Simulation summary

## cubic perovskite BaSiO3 [Pm-3m]
B3PW91 results
K0: 205 GPa

## BaCa2Bi2 [P-3m1]
HLE17 results
calculated direct gap Eg,dir: 1.934 eV

## Ba-Cu-Ag compound Ba4CuAg7 [Fmm2, #42]
HSEsol results
calculated electronic band gap: 0.00 eV

## cubic ReO3 [Pm-3m], at 12 GPa
DFT-PBEsol results
lowest zone-center optical phonon frequency (negative if imaginary): 368.5 cm^-1

## beta-cristobalite SiO2 [I-42d, #122], applied [110]–[001] shear of +3%
DFT (r2SCAN) results
strain energy: 1.219 meV per atom
stress in shear: 0.725 GPa

## MgCdSe2 [P-4m2]
DFT-PBEsol results
remark: without LO-TO splitting
highest Γ-point phonon frequency: 308 cm^-1

## LaInAlGe2 [P3m1]
rVV10+U+SOC results
DOS within ~0.2 eV of EF: 0.388 states/eV per atom

## YSc2In2N5 (yttrium scandium indium nitride) [Cm, #8], under biaxial strain of +4.5% in the (001) plane
optB88-vdW results
calculated electronic band gap: 1.37 eV

## Ni2In-type Mg2Sn [P63/mmc, #194]
r2SCAN+rVV10 results
calculated electronic band gap: 0.00 eV
experiment: Mg2Sn (antifluorite, Fm-3m): band gap 0.21 eV (298 K)

## InGa5Sb6 (indium gallium antimonide) [R3, #146]
PET-OMAD-S (machine-learned potential) results
lowest zone-center optical phonon frequency (negative if imaginary): 36.51 cm^-1

## Ca3PbS4 (calcium lead sulfide) [P4/mmm, #123]
DFT-PBEsol results
calculated electronic band gap: 1.03 eV

## Mg-Ag-In-Sn compound MgAgInSn [P3m1, #156], in the MgPdInSn lattice
DFT-PBEsol results
product of resistivity and electron mean free path in the ab plane: 14.71 10⁻¹⁶ Ω m²
c-axis resistivity–mean free path product: 16.64 10⁻¹⁶ Ω m²

## ordered AlP0.5As0.25Sb0.25 [R3m, #160], under biaxial strain of +1.5% in the (0001) plane
DFT (r2SCAN) results
V/N: 23.7 Å3/atom

## CuHg2BS4 [I-4, #82], uniaxially strained by +0.75% along [100]
PET-OMat-S (machine-learned potential) results
lowest zone-center optical phonon frequency (negative if imaginary): 35.95 cm^-1

## LaAlSeS [Pm]
PBEsol+D3 results
E_form: -1.51 eV per atom

## Hf-Cu compound HfCu3 [Pm-3m, #221], in the VCu3 lattice
DFT (r2SCAN) results
remark: without LO-TO splitting
highest Γ-point phonon frequency: 243 cm^-1

## YPt3P (yttrium platinum phosphide) [P4mm, #99]
DFT-PBEsol results
lowest zone-center optical phonon frequency (negative if imaginary): 78.67 cm^-1
phonon contribution to the basal-plane electrical resistivity at 300 K: 32.96 μΩ-cm
e-ph resistivity at 300 K (I ∥ c): 27.38 μΩ-cm
electron-phonon coupling constant λ: 0.461
electronic MFP λe (T = 300 K): 5.763 nm

## Au-Zn compound Au3Zn [Pm-3m, #221]
hybrid DFT (HSE06) results
V/N: 16.8 Å3/atom
experiment: Au3Zn (Cmce): volume 16.26 Å³/atom (diffraction)

## Li2GaF5 (lithium gallium fluoride) [P4/mmm, #123]
r2SCAN+SOC results
CBM effective mass: 0.65 mₑ

## PbLaKSeTe2 [Cmcm]
DFT (r2SCAN) results
remark: without LO-TO splitting
highest Γ-point phonon frequency: 144 cm^-1

## ordered Mg0.5Zn0.5O [Pmmn, #59], under 4 GPa pressure
PET-OMat-S (machine-learned potential) results
κl,avg (300 K): 10.86 W/m·K
Tr(κL)/3 at 300 K with zero isotopic mass variance: 11.03 W/m·K

## CsCuC2 (cesium copper carbide) [P42/mmc, #131]
r2SCAN+SOC results
V/N: 28.0 Å3/atom

## InGa5As3Sb3 [P3m1], +2.4% biaxial strain in the (0001) plane, other dimensions held
r2SCAN50 results
calculated electronic band gap: 2.14 eV

## SrMoO4 (strontium molybdenum oxide) [C2/c, #15]
DFT (r2SCAN) results
remark: doubtful: two programs disagree under PBEsol; without LO-TO splitting
highest Γ-point phonon frequency: 886 cm^-1
experiment: SrMoO4 (I41/a): highest zone-centre phonon 887 cm⁻¹ (powder, Raman)

## Ta5Bi [Cmmm]
SevenNet-l3i5 (machine-learned potential) results
remark: doubtful: it relaxed to a cell whose proportions differ from the given one's by over 8%
K0: 170 GPa

## ordered Ba0.75Ca0.25Te [Cmmm, #65]
optB88-vdW results
directionally averaged hole effective mass (harmonic mean): 0.357 mₑ
Hill shear modulus: 19.02 GPa
VRH-averaged elastic modulus E: 47.68 GPa
Poisson's ratio from the Hill-averaged bulk and shear moduli: 0.254
polycrystalline P-wave velocity: 3.432 km/s

## cubic SnO2 [Pa-3, #205]
PET-OMAD-S (machine-learned potential) results
V/N: 11.1 Å3/atom
experiment: SnO2 (P42/mnm): volume 11.97 Å³/atom (diffraction)

## Sc-Au-Ag compound ScAuAg [I4mm, #107], uniaxially strained by -2% along [110]
DFT-PBEsol results
V/N: 17.7 Å3/atom

## ZrS2 (zirconium sulfide) [R-3m, #166]
rVV10 results
calculated electronic band gap: 0.73 eV
experiment: ZrS2 (phase not stated): band gap 1.7 eV (bulk)

## Ta-Ni compound TaNi [P4/nmm, #129]
DFT-PBEsol results
DOS within ~0.2 eV of EF: 0.542 states/eV per atom
mean carrier speed at the Fermi energy: 4.344 10⁵ m/s
Hill shear modulus: 86.96 GPa
VRH-averaged elastic modulus E: 231.7 GPa
elastic constant C11: 298.0 GPa
elastic constant C12: 205.6 GPa

## Cd2PbS2Te [P3m1, #156]
DFT-PBEsol results
remark: without LO-TO splitting
highest Γ-point phonon frequency: 277 cm^-1

## ScZnGaSi (scandium zinc gallium silicide) [Pmmm, #47]
mBEEF results
DOS within ~0.2 eV of EF: 0.381 states/eV per atom
mean carrier speed at the Fermi energy: 6.881 10⁵ m/s